DFT results

Calculations on Ti3AuN (Pm-3m) with r2SCAN yield a maximum local moment m<sub>max</sub> of 0.25 Bohr magnetons, a net magnetization of 0.20 T, a Fermi-level spin polarization magnitude of 64 % and an energy of the lowest non-ferromagnetic order relative to the ferromagnetic state of 8 meV per magnetic atom.
Calculations on MgTeO<sub>4</sub> (P2/c, #13) with r2SCAN+rVV10 yield an incompressibility of 146 GPa.
Calculations on calcium ferrite-type CaAl2O4 (Pnma) with r2SCAN yield a volume of 9 A^3/atom. Experimentally, CaAl2O4 (P21/c) has a volume of 12.73 Å³/atom (diffraction).
Calculations on NbNi<sub>9</sub>Sn<sub>2</sub> (P4/mmm, #123) with r2SCAN yield a modulus of rigidity of 90 GPa and a Young modulus of 235 GPa.
With r2SCAN+U, we obtain for SrCo<sub>2</sub>V<sub>2</sub>O<sub>8</sub> (I4<sub>1</sub>cd, #110) a maximum local moment m<sub>max</sub> of 2.58 Bohr magnetons, a net magnetization of 0.00 T and an energy of the lowest non-ferromagnetic order relative to the ferromagnetic state of -14 meV per magnetic atom.
Calculations on Cs<sub>2</sub>ZnTe<sub>2</sub> (Ibam, #72) with r2SCAN yield a calculated E<sub>g</sub> of 2.6 eV.
Calculations on LiCu<sub>15</sub>Cd<sub>8</sub>Si<sub>8</sub>Se<sub>24</sub>S<sub>8</sub> (P1, #1) with r2SCANh yield a total magnetic moment per atom of 0.0 μB per atom.
Calculations on Tb<sub>4</sub>Sb<sub>3</sub>Te (Pm-3m, #221) with r2SCAN+rVV10 (remark: 4f moments left out) yield a total magnetic moment per atom of 0.0 μB per atom.
Calculations on NdZnAsO (P4/nmm) with r2SCAN+rVV10 yield an E<sub>form</sub> of -2.0 eV per atom.
With r2SCAN+rVV10, we obtain for Rb<sub>2</sub>SnO<sub>2</sub> (P-1, #2) a lowest formation energy of an A<sub>B</sub> + B<sub>A</sub> antisite defect pair of 1.52 eV.
With r2SCAN, we obtain for interstitial He in Fe6CoSi (P4/mmm) a He binding energy (one added atom) of -4.91 eV, an effective volume of one added helium atom of 9.9 Å³ and a difference in total cell magnetic moment (with minus without one interstitial He atom) of 0.70 Bohr magnetons.
Calculations on ScMg<sub>11</sub>Hg (C2/m, #12) (element: Sc) with r2SCAN, harmonic yield a frequency of the lowest-lying optic mode at the Brillouin-zone centre (r²SCAN, imaginary taken as negative) of 38 cm⁻¹, a r2SCAN frequency of the highest-lying Γ phonon before the LO-TO correction of 363 cm⁻¹, a lowest cell-doubling phonon frequency (r2SCAN, negative if imaginary) of 29 cm⁻¹, a wavenumber of the largest imaginary mode at the r²SCAN level (written as negative, 0 if absent) of 0 cm⁻¹, a highest lattice vibrational frequency from the r2SCAN meta-GGA of 372 cm⁻¹ and an average phonon frequency ⟨ω⟩ calculated with r2SCAN of 174 cm⁻¹.